Calculated properties

Ba5Pd2Sn in Fmmm by PBEsol -> lattice parameter a 12.06 Å, b-axis length 12.07 Å, c lattice constant 15.74 Å
Cd2GeSe4 in I-42m, (101) surface, 21.0 Å film by r2SCAN -> electron affinity (EA) 4.33 eV
ClF3PdRb2 in Amm2, #38, (110) face, thickness t = 3.5 Å by PBEsol -> γ_surf 0.15 J/m²
intermetallic Zr4PtCu in I422, #97, (100) face, thickness t = 6.6 Å by EAM (force field) -> γ_surf 1.79 J/m²
CaIrIn2 in Cmcm, (010) surface, 10.4 Å film by HSE06 (remark: doubtful: it includes the strain energy of another functional's geometry) -> γ_surf 0.73 J/m²
Ag2S2SnTe2Zn in Fmm2, #42, Ne_i× defect, 32-atom host supercell by r2SCAN -> computed energy separation between the highest filled and lowest empty states 0.000 eV
rock-salt tin(II) telluride in Fm-3m, #225 by PBEsol -> volume per atom 30.9 Å³ per atom; vs measured: volume 31.55 Å³/atom (diffraction)
intermetallic Ba2Mg6Ga3 in P31m, #157, Mg_Ba× defect, pure-element reservoirs, 33-atom supercell by LDA (remark: doubtful: it includes the strain energy of another functional's geometry) -> formation energy 2.06 eV
Sc2Mn3Ge in P63/mmc by PBEsol -> heat of formation -0.39 eV per atom
NiHfAs2 (nickel hafnium arsenide) in P4/nmm, #129 by r2SCAN-L (remark: doubtful: it includes the strain energy of another functional's geometry) -> heat of formation -0.61 eV per atom
InGa3Se4 (indium gallium selenide) in Cm, #8, nanosheet, 2-layer stack by HISS -> conduction-band effective mass 0.16 m0
Y2ZrP3 (yttrium zirconium phosphide) in I4/mmm, #139, (100) face, thickness t = 9.7 Å by HSE06 -> density of states N(E) averaged over approximately E_F ± 0.2 eV 0.203 states/eV per atom
α-cobalt(II) dicyanamide by mBEEF -> computed widest gap in the density of states around E_F 1.905 eV, computed energy separation between the highest filled and lowest empty states 1.905 eV
Ni3AsS in Pmc21 by PET-OMat-S (machine-learned potential) -> heat of formation -0.30 eV per atom
B2La2N3Ni2Y in I4/mmm, #139, (100) face, thickness t = 7.3 Å by HSE06 -> E_vac − E_F 2.66 eV
Ru5Si3 (ruthenium silicide) in P6_3/mcm, #193, V_Ru× defect (14-fold site), supercell size: 32 atoms, chemical potential limit: Ru-rich by HSE06 (remark: doubtful: it includes the strain energy of another functional's geometry) -> formation energy 0.34 eV